DFT results

When Pb1 S1 Se1 Sn1 (space group Amm2) (-0.8% [100] uniaxial strain) is calculated with vdW-DF-C09, the calculated band gap E_g is 0.6 eV.
We ran GGA-PBE on La1 Mg2 Pd9 (space group R-3m) and found that its mean density of states in a window of roughly ±0.4 eV centred on E_F is 0.643 states/eV per atom.
We ran GGA-PBEsol on Al1 In3 O8 Zn2 (space group R-3m) and found that its heat of formation is -1.8 eV/atom.
When ZnNi2O4 (space group Fd-3m) is calculated with LDA, the magnetic moment per atom is 0.3 μ_B/atom.
When Ca1 O6 Sn1 Sr1 Zr1 (space group P4/mmm) is calculated with MACE-MPA-0 (machine-learned potential), the lowest zone-centre optic mode frequency (negative when imaginary) is -134.7 cm⁻¹.
We ran MACE-MPA-0 (machine-learned potential) on C2 Mo1 Ti1 (space group P4/mmm) and found that its cell volume per atom is 10 Å^3/atom.
When Cd1 Hg1 S1 Se1 (space group P3m1) (+1.6% [0001] uniaxial strain) is calculated with MACE-MPA-0 (machine-learned potential) (remark: without LO-TO splitting), the highest Γ-point phonon frequency is 232 cm⁻¹.
We ran revPBE on IrCuAl (space group C2/m) (at 8 GPa) and found that its mean density of states in a window of roughly ±0.2 eV centred on E_F is 0.501 states/eV per atom.
We ran r²SCAN on cubic ZrN and found that its cell volume per atom is 12 Å^3/atom. In experiments on it, the volume is 11.99 Å³/atom (diffraction).
When Ba1 O3 Pb1 (space group Imma) (uniaxially strained by +1% along [100], zero transverse strain) is calculated with r²SCAN, the mean nearest-neighbor separation is 2.283 angstrom, the smallest first-neighbour distance of lead is 2.176 angstrom and the first-shell Pb bond distance (max.) is 2.187 angstrom.
We ran PET-MAD-S 1.6 (machine-learned potential) on MgCuZn (space group Imma) (-1.6% biaxial strain in the (001) plane) and found that its E_strained − E_unstrained is 3.740 meV atom⁻¹ and its mean biaxial stress (tension positive) is -2.625 GPa.
We ran GGA-PBE on CsCl-type SiRu (space group Pm-3m) (remark: without LO-TO splitting) and found that its highest Γ-point phonon frequency is 222 cm⁻¹.
We ran GGA-PBEsol on Hf2 K1 La1 O6 (space group Amm2) (at 8 GPa) (remark: doubtful) and found that its hole effective mass (harmonic mean over directions) is 1.276 m0.
When La2Zr2O7 pyrochlore is calculated with SCAN, the calculated band gap E_g is 4.4 eV.
When Al1 Ta1 (space group P4/mmm) is calculated with GGA-PBEsol (remark: doubtful), the mean density of states in a window of roughly ±0.2 eV centred on E_F is 0.344 states/eV per atom.
We ran GGA-PBE on As1 Cu1 O2 (space group P21/m) (at 4 GPa) and found that its mass density is 5.685 g/cc, its mean nearest-neighbor separation is 1.847 angstrom and its minimum nearest-neighbour distance for Cu is 1.870 angstrom.
We ran GW (G0W0@PBE) on Al1 O3 Y1 (space group R-3c) and found that its calculated E_g (direct) is 7.197 eV.
When VSiC2 (space group Pm) is calculated with GGA-PBE, the cell volume per atom is 11 Å^3/atom.
We ran optB88-vdW on NiAs-type NiBi (-2% [0001] uniaxial strain) and found that its mean density of states in a window of roughly ±0.2 eV centred on E_F is 0.666 states/eV per atom, its mean Fermi velocity ⟨v_F⟩ is 6.127 10⁵ m/s, its E_strained − E_unstrained is 1.815 meV atom⁻¹ and its σ (uniaxial, tension positive) is -1.573 GPa.
When Ge2 Hf1 O8 Zr1 (space group C2/m) is calculated with MACE-MPA-0 (machine-learned potential), the G_VRH is 100.3 GPa and the isotropic Young's modulus in the Voigt–Reuss–Hill (VRH) scheme is 256.9 GPa.
When a sheet of Sb2STe2 (-1.2% biaxial strain in its plane) is calculated with PBE0@PBE, the calculated band gap E_g is 2.1 eV.
When C5 Ge1 Si4 (space group R3m) is calculated with rev-vdW-DF2, the mean density of states in a window of roughly ±0.2 eV centred on E_F is 0.170 states/eV per atom.
We ran PBE+D3(BJ) on Mo1 Re1 S8 W2 (space group P3m1) (-1.6% (0001) biaxial strain) and found that its mean density of states in a window of roughly ±0.4 eV centred on E_F is 0.231 states/eV per atom, its E_strained − E_unstrained is 6.053 meV atom⁻¹ and its mean biaxial stress (tension positive) is -3.677 GPa.
We ran mBJ on Pb1 S2 Zn1 (space group P3m1) and found that its average electron effective mass is 0.57 m0.
We ran GGA-PBE on F3 Sc1 (space group Fm-3m) and found that its mass density is 4.421 g/cc, its mean nearest-neighbor separation is 2.317 angstrom, its cell parameter a is 5.350 angstrom and its avg. NN distance at the Sc site (8 neighbors) is 2.317 angstrom. As measured, F3 Sc1 (rhombohedral) has a density of 2.5 g/cm³.
We ran GW (G0W0@PBE) on Cs1 N3 (space group P4/mmm) and found that its calculated band gap E_g is 6.0 eV.
We ran PBE+D3(BJ) on Ag4 Bi2 Na1 (space group R-3m) and found that its mean density of states in a window of roughly ±0.2 eV centred on E_F is 0.284 states/eV per atom.
We ran GGA-PBE on Mg1 O3 Zn2 (space group Imm2) (sheared by +1.8% between the [001] and [100] axes) and found that its E_strained − E_unstrained is 0.852 meV atom⁻¹ and its shearing stress (τ) is 1.238 GPa.
When As1 Ca2 O6 V1 (space group I4/m) (constrained to the Ca2SbVO6 lattice) is calculated with LDA, the mean density of states in a window of roughly ±0.2 eV centred on E_F is 0.512 states/eV per atom, the spin polarization around the Fermi energy is 77.87 % and the largest local spin magnetic moment μ_spin is 1.651 μB.
When Nb2C (space group P-3m1) is calculated with GGA-PBEsol, the mean density of states in a window of roughly ±0.2 eV centred on E_F is 0.471 states/eV per atom.
We ran GGA-PBE on As1 Nb2 P1 (space group Imm2) and found that its cell volume per atom is 17 Å^3/atom.
When Pb3 Se3 Sn1 Te1 (space group Pm) is calculated with GGA-PBEsol (remark: doubtful: it includes the strain energy of another functional's geometry), the heat of formation is -0.4 eV/atom.